Computed values

Crystal	Space group	System	measured	Functional	Remark	Result
rock-salt YSe	-	-1.2% biaxial strain in the (001) plane	unstrained YSe (Fm-3m): volume = 23.19 Å³/atom (diffraction)	r2SCAN+SOC	-	volume 23 Å³/atom
MnGa$_{4}$	#229	-	-	PBEsol	-	formation energy -0.2 eV/atom
ordered In$_{0.6}$Ga$_{0.4}$Sb$_{0.8}$As$_{0.2}$	#160	-	-	r2SCAN	-	density of states within about 0.2 eV of the Fermi level 0.059 states/eV per atom
ordered Mg$_{0.5}$Zn$_{0.5}$Te	#160	-	-	PBE0@PBE	-	calculated band gap 2.9 eV
Hf$_{5}$ZrN$_{6}$	#10	+1% uniaxial strain along [010], other dimensions held	-	LDA	-	density of states within about 0.4 eV of the Fermi level 0.297 states/eV per atom
CsCl-type RbCl	-	-	RbCl (rock salt, Fm-3m): electron mass = 1.04 m_e (polaron mass)	PBE	-	electron effective mass 0.37 m_e
CuIn$_{2}$O$_{4}$	#227	-	-	PBE	without LO-TO splitting	highest zone-center phonon 510 cm-1
Cs$_{3}$Bi	#225	at 2 GPa	Cs3Bi (β, Fm-3m) at ambient pressure: band gap = 0.55 eV	PBEsol	-	calculated band gap 0.8 eV
ordered Ba$_{0.5}$Sr$_{0.5}$Hf$_{0.5}$Ti$_{0.5}$O$_{3}$	#25	-	-	PW91	doubtful	hole mass (harmonic mean over directions) 1.205 m_e
LaOH	#70	at 3 GPa	-	optB88-vdW	doubtful	hole mass (harmonic mean over directions) 1.111 m_e
ordered Sc$_{0.5}$In$_{0.5}$N	#31	-	-	MACE-MPA-0 (machine-learned potential)	-	bulk modulus 121 GPa
ZrNbO$_{4}$	#18	-	-	SevenNet-l3i5 (machine-learned potential)	-	volume 13 Å³/atom
ordered Cd$_{0.75}$Zn$_{0.25}$S	#156	-	-	PW91	-	volume 24 Å³/atom
Li3PS4	I-42m	-	-	PBE	-	formation energy -0.9 eV/atom
TiVO$_{4}$	#7	-	-	r2SCAN	doubtful: it includes the strain energy of another functional's geometry	formation energy -3.0 eV/atom
Mg$_{2}$ZnO$_{3}$	#164	+2% uniaxial strain along [0001]	-	PBE	without LO-TO splitting	highest zone-center phonon 593 cm-1
WTe$_{2}$	-	2D sheet, -0.75% biaxial strain in its plane	-	PBEsol	-	density of states within about 0.2 eV of the Fermi level 0.177 states/eV per atom; energy relative to the unstrained cell 2.002 meV/atom; mean in-plane stress, positive in tension -1.090 N/m
HfZr2TiO8	C222	+1.6% uniaxial strain along [001]	-	PBEsol	-	longest distance from Zr to its first shell of neighbours 2.159 Å; mean transverse strain -0.674 %
fcc Co	-	-	bulk modulus = 187 GPa (fcc)	PBE	-	bulk modulus 224 GPa
ordered W$_{0.5}$Mo$_{0.5}$S$_{2}$	#187	-1.5% biaxial strain in the (0001) plane	unstrained W0.5Mo0.5S2 (alloy, P63/mmc): band gap = 1.4 eV (photoluminescence at ambient conditions)	PBE0@PBE	-	calculated band gap 2.0 eV
hexagonal ZnSe	-	-1.5% biaxial strain in the (0001) plane	unstrained ZnSe (zincblende, F-43m): hole mass = 0.6 m_e (300 K)	LDA	-	hole mass (harmonic mean over directions) 0.236 m_e
CrTiCN	#123	-3% uniaxial strain along [100]	-	PBE	not the ground state	density of states within about 0.2 eV of the Fermi level 0.527 states/eV per atom; mean Fermi velocity 3.230 10⁵ m/s; spin polarisation near the Fermi level 52.54 %; largest spin moment on one atom 2.366 μB
ordered W$_{0.25}$Mo$_{0.75}$Te$_{2}$	#187	-	-	optB86b-vdW	-	calculated smallest direct gap 0.870 eV
NaCuMnO$_{2}$	#62	-	-	PBE+U	-	volume 14 Å³/atom
1T-HfSe$_{2}$	-	-	-	optB88-vdW	-	volume 25 Å³/atom
ordered Cd$_{0.5}$Zn$_{0.5}$Te	#156	+1.5% biaxial strain in the (0001) plane	-	bond-order (force field)	-	volume 31 Å³/atom
Mo2N	I41/amd	-0.75% uniaxial strain along [100]	unstrained Mo2N (tetragonal, I41/amd): a = 4.21, c = 8.06 Å; unstrained Mo2N (β, tetragonal, I41/amd): density = 9.3 g/cm³	PBEsol	-	lattice constant c 7.976 Å; density 9.744 g/cm³; mean distance to the nearest neighbour 2.074 Å; shortest distance from N to its first shell of neighbours 2.073 Å; longest distance from N to its first shell of neighbours 2.108 Å; mean transverse strain 0.187 %
CrZrCN	#123	-	-	PBEsol	-	formation energy -0.7 eV/atom
Ti4Ga3Al	Pmmm	-	-	RPBE	-	volume 16 Å³/atom
2H-AlCuO2	P63/mmc	-	-	HSE06+D3(BJ)-ATM	-	calculated smallest direct gap 4.316 eV
SrFI	P4/nmm	-	-	PBEsol+D3(BJ)	-	calculated band gap 4.2 eV
YAl$_{2}$GaN$_{4}$	#65	+4.5% biaxial strain in the (010) plane	-	PBE	doubtful	hole mass (harmonic mean over directions) 0.714 m_e